Simulation summary

Within optB86b-vdW, the point defect B_Si in InSiTe₃ (P-31m) (substituted fraction x = 1/6) is found to have a theoretical largest energy gap near the Fermi level of 0.332 eV and a theoretical E_gap (HOMO-LUMO) of 0.000 eV.
The point defect Bi_Ge in SnSrGeO₅ (C2/c) (substituted fraction x = 1/4) was studied in HLE17 (remark: doubtful), where its theoretical largest energy gap near the Fermi level equals 1.052 eV.
Within DFT-HSE06, Mg substituting for Mo (site 1 of 2) in beta′-MoO3 (P21/c) (1 in 8) is found to have a theoretical largest energy gap near the Fermi level of 1.811 eV, a theoretical E_gap (HOMO-LUMO) of 1.811 eV, a total spin moment per cell of 4 μB and a maximum local spin moment of 1.570 μB. Measurements on undoped MoO3 (orthorhombic alpha-MoO3, Pnma) find a band gap of 3.2 eV.
InZnRbAs₂ (C2/m) was studied in DFT-r2SCAN, where its theoretical largest energy gap near the Fermi level equals 0.766 eV and its theoretical E_gap (HOMO-LUMO) equals 0.766 eV.
strontium metavanadate (C2/m) was studied in DFT-HSE06, where its theoretical largest energy gap near the Fermi level equals 3.989 eV and its theoretical E_gap (HOMO-LUMO) equals 3.989 eV.
The point defect Cr_Sn in kesterite-type copper zinc tin selenide (dopant: Cr, 20%) was studied in HSE12, where its theoretical largest energy gap near the Fermi level equals 0.684 eV, its theoretical E_gap (HOMO-LUMO) equals 0.684 eV, its total spin moment per cell equals 2 μB and its maximum local spin moment equals 3.166 μB. In experiments on undoped Cu2ZnSnSe4 (kesterite, I-4), the band gap is 1.0 eV (approximate value).
Within ωB97X, the point defect Ba_Sr (site 2 of 2) in Bi₂Sr₃S₄Te₂ (R-3m) (substituted fraction x = 1/9) is found to have a theoretical largest energy gap near the Fermi level of 5.521 eV and a theoretical E_gap (HOMO-LUMO) of 5.521 eV.
The neutral point defect V_O (site 1 of 3) in lithium manganese borate (P-6) (36-atom host supercell) was studied in DFT-r2SCAN (remark: not the ground state), where its theoretical largest energy gap near the Fermi level equals 1.510 eV and its theoretical E_gap (HOMO-LUMO) equals 1.510 eV.
Ga7P3As3Sb (Imm2) was studied in HISS, where its theoretical largest energy gap near the Fermi level equals 1.693 eV and its theoretical E_gap (HOMO-LUMO) equals 1.693 eV.
Within DFT-HSE06, In2Al3N5 (R3m) is found to have a theoretical largest energy gap near the Fermi level of 2.118 eV and a theoretical E_gap (HOMO-LUMO) of 2.118 eV.
Within DFT-HSE06, a free-standing 2D crystal of ordered PtS₀.₇₅Se₁.₂₅ is found to have a theoretical largest energy gap near the Fermi level of 2.093 eV and a theoretical E_gap (HOMO-LUMO) of 2.093 eV.
monoclinic lanthanum orthovanadate was studied in DFT (LDA), where its theoretical largest energy gap near the Fermi level equals 3.597 eV and its theoretical E_gap (HOMO-LUMO) equals 3.597 eV. Experimentally, LaVO4 (P21/c) has a band gap of 3.5 eV (monoclinic monazite, powder).